Task: estimate the HSE06 result for In substituting for Ge (In_Ge) (site 1 of 4) in Ni6PtGe4 (space group #156) (1 out of 12).
Answer: substitution energy 0.02 eV

Task: estimate the r2SCAN+SOC result for the (110) surface of Ba2MgBi2 (space group Cmc21) (19.2 Å film) (remark: doubtful: it includes the strain energy of another functional's geometry).
Answer: γ_surf 0.65 J/m^2

Q: What does HISS give for B substituting for N (site 1 of 6) in Hf3Zr4CN6 (space group P1) (1 in 12)?
A: The DOS within ~0.4 eV of E_F is 0.226 states/eV per atom.

Q: What does r2SCAN give for Lu4C3 (space group #220)?
A: The direction-averaged hole mass m_h (harmonic mean) is 0.185 m_0, the modulus of rigidity (Hill average) is 43.23 GPa, the E_Hill is 113.4 GPa, the elastic stiffness c11 is 160.1 GPa, the elastic stiffness c12 is 70.06 GPa and the elastic stiffness c44 is 42.07 GPa.

Task: estimate the PET-OMAD-S (machine-learned potential) result for the (100) surface of CaMgSb2 (space group Pmmn) (6.5 Å film).
Answer: γ_surf 0.82 J/m^2

Task: estimate the rVV10 result for Pb substituting for Sn (Pb_Sn) (next to 3 S and 3 Se) in NbSn4S8Se2 (space group #164) (1 out of 16).
Answer: substitution energy 1.15 eV

Task: estimate the LDA result for a (100) slab of RhCo2 (space group #129) (10.3 Å thick layer).
Answer: calculated band gap E_g 0.00 eV

Task: estimate the PBEsol result for a neutral S vacancy (V_S) (site 3 of 3) in TiSn3S4Te4 (space group #8) (24 atoms/cell).
Answer: calculated E_gap (HOMO-LUMO) 0.000 eV

Task: estimate the PBEsol result for VMo2 (space group I4/mmm).
Answer: DOS within ~0.4 eV of E_F 0.579 states/eV per atom

Q: What does r2SCAN+rVV10 give for HfSe3 (hafnium triselenide) (space group #11)?
A: The cell parameter a is 5.405 Å, the lattice constant b is 3.726 Å and the unit-cell parameter c is 9.464 Å.
When it is measured, a = 5.379 Å (295 K, powder X-ray diffraction, on the paper's own axes).

Task: estimate the PET-MAD-S 1.6 (machine-learned potential) result for Sr3NBi (space group Pm-3m).
Answer: volume 28.5 Å^3/atom

Q: What does r2SCAN give for SrAg2GeS4 (space group #23)?
A: The calculated max. energy gap near E_F is 0.846 eV and the calculated E_gap (HOMO-LUMO) is 0.846 eV.
Experimentally, SrAg2GeS4 (tetragonal Ag2BaGeS4 type, I-42m) has a band gap of 1.73 eV (powder, diffuse reflectance).